{"compound": "UIr3", "space_group": "Pm-3m", "system": "compare: elements", "method": "DFT (PBEsol)", "volume calculated with the PBEsol functional [Å^3/atom]": 16.01, "E_form at the PBEsol level [eV per atom]": -0.578, "maximum local magnetic moment (PBEsol) [Bohr magnetons]": 0.00, "observed": "volume = 16.45 Å³/atom (diffraction)"}
{"compound": "TaHf2C3", "space_group": "Pnma", "system": "Al_{i} center", "method": "DFT (r2SCAN)", "interstitial aluminum binding energy [eV]": -6.61, "insertion voltage for a single Al atom [V]": -2.20, "relaxation volume of one Al interstitial [Å3]": 19.4, "change in total magnetic moment of the cell on adding one Al atom [Bohr magnetons]": 0.00}
{"compound": "VNb3 (111)", "space_group": "Fm-3m", "method": "DFT (r2SCAN)", "vacuum work function [eV]": 3.71}
{"compound": "zinc-blende BN", "system": "Mg_{B} center", "method": "the study of a defect (r2SCAN, against HSE06's band edges, with one trapped carrier's self-interaction removed)", "defect formation energy E_f (E_F at midgap, most favorable chemical potentials) [eV]": 4.53}
{"compound": "olivine-type Mg2GeS4", "method": "DFT (r2SCAN)", "shear elastic modulus [GPa]": 32, "modulus of elasticity [GPa]": 81}
{"compound": "NiMoP8", "space_group": "P-31c", "method": "DFT (r2SCAN)", "incompressibility [GPa]": 145}
{"compound": "Au2HgSe2", "space_group": "C2/m", "method": "hybrid DFT (HSE06)", "calculated lowest direct bandgap [eV]": 1.98}
{"compound": "MgPSe2S", "space_group": "C2/m", "method": "hybrid DFT (HSE06)", "calculated band gap [eV]": 3.13}
{"compound": "Be4CdTe5", "space_group": "I-4m2", "system": "Li_{Be} center", "method": "a hydrogen-like model (on r2SCAN+rVV10's band mass)", "remark": "a hydrogen-like estimate", "acceptor level above the VBM [eV]": 0.09, "depth of the defect's deepest level from the nearer band edge [eV]": 0.09}
{"compound": "Li3In", "space_group": "Fm-3m", "method": "r2SCAN+rVV10", "ρ_calc [g/cc]": 3.10, "formation energy ΔE_cp relative to the most competing phases [meV/atom]": 9, "atomization energy per atom [eV per atom]": 2.15, "density of states at the Fermi level [per eV per atom]": 0.37}
{"compound": "ZrVGe", "space_group": "I4/mmm", "method": "DFT (PBEsol)", "volume per atom [Å^3/atom]": 16.4}
{"compound": "Ca2BiScO6", "space_group": "P21/c", "method": "hybrid DFT (HSE06)", "calculated band gap [eV]": 3.73}
{"compound": "sulvanite NbCu3Te4", "space_group": "P-43m", "system": "temperature: 300", "method": "Boltzmann equation in PET-MAD, on a structure that the potential relaxed and DFT didn't", "wave-like tunneling fraction of κ_L at 300 K from the Boltzmann transport equation with a machine learning potential [%]": 0.90, "MLIP-BTE ratio of four-phonon to total scattering for heat-conducting modes at T = 300 K [%]": 15.4, "cutoff MFP giving half of the total lattice thermal conductivity at 300 K by the BTE with a machine-learned force field [nm]": 105.3, "lattice thermal conductivity along the a axis at 300 K from the Boltzmann transport equation with a machine learning interatomic potential [W/(m K)]": 6.22, "κ_ph,b (300 K, MLIP + BTE) [W/(m K)]": 6.22, "κ_L along c at 300 K (MLIP-BTE) [W/(m K)]": 6.22}
{"compound": "SnAg2Lu2 (211)", "space_group": "P4/mbm", "method": "DFT (r2SCAN)", "surface formation energy [J/m²]": 1.09}
{"compound": "Hf2RbSb3O12", "space_group": "R-3c", "method": "PBE0", "calculated band gap [eV]": 5.62}
{"compound": "MgZn2-type Tc2Zr (10-13)", "method": "DFT (PBEsol)", "surface formation energy [J/m²]": 2.71}
{"compound": "garnet W2Nd3Li3O12", "method": "DFT (r2SCAN)", "remark": "4f moments left out", "voltage to remove the most loosely bound lithium atom [V]": 5.51, "decrease in cell volume on removing the least strongly bound Li atom [Å3]": -2.8, "E_b of the most loosely bound Li atom [eV]": 5.51, "change in net cell magnetisation due to a single neutral Li vacancy [Bohr magnetons]": 1}
{"compound": "hcp Tc", "method": "DFT (r2SCAN)", "ρ_calc [g/cc]": 11.45, "formation energy ΔE_cp relative to the most competing phases [meV/atom]": 0, "atomization energy per atom [eV per atom]": 6.26, "density of states at the Fermi level [per eV per atom]": 0.90, "observed": "density = 11490 kg/m³ (isotope 99Tc), cohesive energy = 158 kcal/mol (298 K)"}
{"compound": "Co2Te3O8", "space_group": "C2/c", "method": "DFT (r2SCAN)", "formation energy from the elements [eV per atom]": -1.13, "observed": "formation enthalpy = -1514 kJ/mol, or -1.207 eV/atom (powder, 298.15 K, acid-solution calorimetry in 5 N HCl)"}
{"compound": "Ca3Al3SbSi2O14", "space_group": "P321", "system": "interstitial Ni", "method": "r2SCAN, against HSE06's band edges", "defect donor level below the conduction band edge [eV]": 1.50, "depth of the defect's deepest level from the nearer band edge [eV]": 2.81}
{"compound": "Cu2MgCa2", "space_group": "C2/c", "method": "RPBE", "RPBE ΔE_ads(*H) [eV]": -0.37}
{"compound": "Al2MgSe4", "space_group": "R-3m", "method": "HISS", "calculated HISS band gap [eV]": 2.58, "offset of the lowest direct gap above the band gap calculated with HISS [eV]": 0.00}
{"compound": "CuPt-type In0.5Ga0.5P", "method": "DFT (r2SCAN)", "formation energy from the elements [eV per atom]": -0.41}
{"compound": "ordered CdTe0.8Se0.2", "space_group": "I-4", "method": "r2SCAN+rVV10", "incompressibility [GPa]": 45}